Simulation summary

Task: estimate the PBE result for PbHgSiSe4 (I-4).
Answer: formation energy from the elements -0.4 eV atom⁻¹

Task: estimate the HSE06, of the electrons alone, at long wavelengths result for Hf<sub>7</sub>O<sub>10</sub>F<sub>8</sub> (P2<sub>1</sub>/m).
Answer: RI 1.786 and n<sub>max</sub> − n<sub>min</sub> 0.256

Q: What does r²SCAN give for KBeSb (P-6m2) (temperature: 300, grain: 50)?
A: The r2SCAN-BTE phonon thermal conductivity at 300 K, maximised over all directions is 11.58 W/mK, the average lattice thermal conductivity κ<sub>L</sub> at 300 K without isotope scattering (Boltzmann transport equation, r2SCAN) is 8.53 W/mK, the four-phonon scattering fraction for heat-carrying modes at 300 K from the Boltzmann transport equation with r2SCAN is 26 %, the cutoff MFP giving half of the total lattice thermal conductivity at 300 K by the BTE with the r2SCAN meta-GGA is 38.7 nm and the bulk-normalised phonon thermal conductivity κ<sub>ph</sub>/κ<sub>ph</sub>,bulk at grain size d = 50 nm and T = 300 K (r2SCAN) is 50 %.

Q: What does r2SCAN+D4 give for LaThO<sub>2</sub>(IO<sub>4</sub>) (Pc)?
A: The calculated E<sub>gap</sub> is 3.4 eV.

In experiments on Na2CO3 (C2/m), the highest zone-centre phonon is 1425 cm⁻¹ (film, 80 K, infrared absorption).
Task: estimate the r2SCAN, harmonic result for Na2CO3 (Cc).
Answer: r2SCAN frequency of the lowest optical mode at Γ (negative values denote imaginary frequencies) 74 1/cm, highest optical phonon frequency at the Gamma point calculated with r2SCAN without LO/TO splitting 1454 1/cm, r2SCAN minimum phonon frequency ω<sub>min</sub> over cell-doubling modes (< 0 if imaginary) -23 1/cm, r2SCAN most negative phonon frequency (0 if no imaginary modes) -23 1/cm and ω<sub>max</sub> (r2SCAN) 1564 1/cm

Task: estimate the PBEsol with the coupling to phonons result for La<sub>3</sub>Sc (Pm-3m).
Answer: Sommerfeld coefficient 24.78 mJ/(mol K²)

Task: estimate the r2SCAN+rVV10 result for BaAu<sub>2</sub>Po<sub>2</sub> (Imm2).
Answer: formation energy from the elements -0.5 eV atom⁻¹

Q: What does HSE06 give for LiAlSiS<sub>4</sub> (I-4)?
A: The calculated E<sub>gap</sub> is 4.5 eV.

Task: estimate the r²SCAN result for Rh<sub>4</sub>Cd<sub>3</sub>Sn (Im-3m).
Answer: cell volume per atom 16 A^3/atom

Task: estimate the r²SCAN result for RaSrHf<sub>2</sub>O<sub>6</sub> (Cmmm).
Answer: ρ 8.83 g/cm^3, signed distance to the hull of all other phases (positive above) 16 meV per atom and cohesive energy E<sub>c</sub> 6.90 eV atom⁻¹

Q: What does r²SCAN give for KGe<sub>3</sub>NbO<sub>9</sub> (P-6c2)?
A: The largest squared coupling factor of the longitudinal thickness mode is 0.1 %, the maximum longitudinal piezoelectric strain coefficient is 0.8 pC/N, the highest longitudinal piezoelectric stress constant is 0.07 C/m2, the maximum effective transverse piezoelectric coefficient e<sub>31</sub>,f is 0.09 C/m2, the maximum longitudinal piezoelectric voltage coefficient is 10.0 mV m/N and the largest ratio of the squared effective piezoelectric coefficient e<sub>31</sub>,f to the absolute permittivity is 0.1 GPa.

Q: What does r2SCAN+rVV10 give for KVMoO<sub>6</sub> (Cm)?
A: The cell volume per atom is 14 A^3/atom.